DFT results

low-density non-crystalline InGaZnO4 (mass density 4.75 g/cm³), O atom (bonded to 1 In, 1 Ga and 1 Zn; 3.39 Å from the defect) at interstitial H (charge -1; as a hydroxyl; nearest metals Ga at 2.3 Å, Zn at 2.5 Å, Ga at 2.7 Å, Ga at 2.8 Å and Zn at 3.0 Å) by HSE06 on r2SCAN geometries (remark: such values missed their lab check; a learned potential made the glass; it may ionize in a larger cell; metals trap two of the electrons, and in HSE06 such forms are almost never as stable as charge +1; includes a lasting rearrangement of the glass) => ¹⁷O quadrupolar coupling constant C_Q 5.60 MHz
gas-phase reaction Ag(OMe) → Ag + OMe by ωB97M(2)//PBE0-D3(BJ) (remark: not checked against measurements) => enthalpy of bond dissociation at 298 K 173.7 kJ mol⁻¹
NbAu2 (P6/mmm) by r²SCAN (remark: the lattice has imaginary phonons at 295 K in one or more functionals) => a-axis lattice constant 4.662 Å, length of lattice vector c 2.743 Å; vs lab value: a = 4.63, c = 2.73 Å (diffraction)
α-Al2O3, Sb(Al) by r²SCAN => nearest-neighbor Sb-O distance (charge state -4) 2.10 Å, Sb displacement from the ideal lattice site, charge state -4 0.93 Å
H-covered Si(110), reaction SiCl4(g) + H* → SiCl3* + HCl(g) (exchange with a surface group; the two bonds swap partners) at a surface Si atom, 1.25 nm² supercell by transition-state theory on rev-vdW-DF2//r2SCAN+rVV10 (remark: not checked against measurements; another reaction may be faster) => log rate (base 10, s⁻¹ per free site) with the gas at 1 Torr as the initial state, at 400 °C -15.0, log rate (base 10, s⁻¹ per free site) with the gas at 1 Torr as the initial state, at 600 °C -10.9, log rate (base 10, s⁻¹ per free site) with the gas at 1 Torr as the initial state, at 800 °C -8.3, log rate (base 10, s⁻¹ per free site) with the gas at 1 Torr as the initial state, at 1000 °C -6.5, log10(k/s⁻¹) from the adsorbed state at 400 °C -6.1, log10(k/s⁻¹) from the adsorbed state at 600 °C -1.8
Rh5Ga2As (Pbam), r2SCAN structure, axes c < a < b by r²SCAN => ballistic-limit conductance per cross-sectional area, current crossing the (001) plane 0.491 ×10¹⁵ S/m², ballistic-limit conductance per cross-sectional area, current crossing the (100) plane 0.411 ×10¹⁵ S/m², ballistic-limit conductance per cross-sectional area, current crossing the (010) plane 0.381 ×10¹⁵ S/m², ballistic-limit conductance per cross-sectional area, current crossing the (110) plane 0.404 ×10¹⁵ S/m², ballistic-limit conductance per cross-sectional area, current crossing the (101) plane 0.453 ×10¹⁵ S/m², ballistic-limit conductance per cross-sectional area, current crossing the (011) plane 0.476 ×10¹⁵ S/m²
clean Ru(0001) surface, reaction Hf(NMe2)4 → Hf(NMe2)3* + NMe2* (Hf(NMe2)4 = tetrakis(dimethylamido)hafnium) at a full inhibitor layer of C6H6 (bound by C6H6 → C6H6*; 2.5 per nm²), surface cell area 1.57 nm² by r2SCAN+rVV10 (remark: not checked against measurements; the inhibitors move aside, over an unknown barrier) => reaction energy before product desorption, relative to the separated reactants 0.51 eV
amorphous mixed oxide of indium, gallium and zinc in the atomic proportions 4:2:3, Ga atom (bonded to 5 O; 3.15 Å from the defect) at interstitial H (charge -1; as a hydroxyl; nearest metals Ga at 2.3 Å, Zn at 2.5 Å, Zn at 2.5 Å, Zn at 2.5 Å and Ga at 2.6 Å) by HSE06 on r2SCAN geometries (remark: such values missed their lab check; a learned potential made the glass; it may ionize in a larger cell; metals trap two of the electrons, and in HSE06 such forms are almost never as stable as charge +1) => C_Q(⁷¹Ga) 27.3 MHz
C at the Σ3 (111)[1-10] symmetric tilt grain boundary (coherent twin) in fcc Cu, interstitial, 1.51 solute atoms per nm² by r²SCAN (remark: the solute's site lies off the boundary plane) => minimum C-Cu distance 1.91 Å, Bader charge q_B of the C impurity -1.01 e, additional expansion perpendicular to the boundary plane vs. the clean boundary 0.07 Å
the gas-phase dissociative ionization e⁻ + ZnH(NEt2) → Zn(NEt2)⁺ + H + 2 e⁻ by ωB97M-V//ωB97X-D3(BJ) (remark: not checked against measurements) => thermochemical threshold at 0 K 10.65 eV
excess Co atom in non-crystalline GeSe2, charge state q = +1, lowest-energy site per supercell, averaged over supercells by r²SCAN (remark: this method missed its lab check; a learned potential made the glass; the guest binds to a flaw of the glass in some cells) => nearest-neighbour distance from Co 2.37 Å
third transition state in the aqueous oxidation of the Ge-Si bond of Ge(OSiH3)3-SiH3 (a cluster model of SiGe under its native oxide) by HO2⁻, 3 further explicit waters, etchant at 1 mol/L, multistep oxidation; at this point: Ge-Si breaks by B3LYP-D4/C-PCM => distance between the central Ge and the leaving Si 2.548 Å, absolute value of the imaginary frequency 56 cm⁻¹
Ge-I, (As(Ge) + F(i)) complex, lowest-energy structure taken separately for each charge by DD-r2SCAN => P_min (q = 0), lowest principal value of the elastic dipole tensor P_ij (P > 0 for expansion) 4.0 eV, P_2 (q = 0), elastic dipole tensor eigenvalue with P_1 ≤ P_2 ≤ P_3 (positive for expansion) 4.0 eV, P_1 in the 0 charge state (elastic dipole principal values ordered P_1 ≥ P_2 ≥ P_3, positive for dilatation of the crystal) 4.9 eV
the gas-phase dissociative ionization e⁻ + [CuH]2 → CuH⁺ + CuH + 2 e⁻ by CCSD(T)//ωB97X-D3(BJ) (remark: not checked against measurements) => thermochemical threshold at 0 K 10.86 eV
beta-Si3N4 (P63/m, #176), B(Si), charge 0, spin 1/2, about Cs symmetry, nucleus: Si with 4 N at 1.73 to 1.74 Å, 3.41 Å from the atom with the most spin, mean of 4 alike by r2SCAN on HSE06 geometries (remark: the isotropic part lacks core polarization) => isotropic ²⁹Si hyperfine parameter A_iso 4.37 MHz, A_dip(²⁹Si) (A∥ = A_iso + 2A_dip) -0.47 MHz
reaction CH3C(O)OOH + Si(OH)(GeH3)(SiH3)2 → CH3COOH + Si(OH)(GeH3)(SiH3)(OSiH3) in aqueous solution, un-ionized molecules at 1 M in pure water, without explicit solvation by DLPNO-CCSD(T)/CBS//B3LYP-D4 plus ωB97M-V/SMD solvation (remark: checked against only a few measurements) => free energy of reaction ΔG_r (T = 25 °C) -527.9 kJ mol⁻¹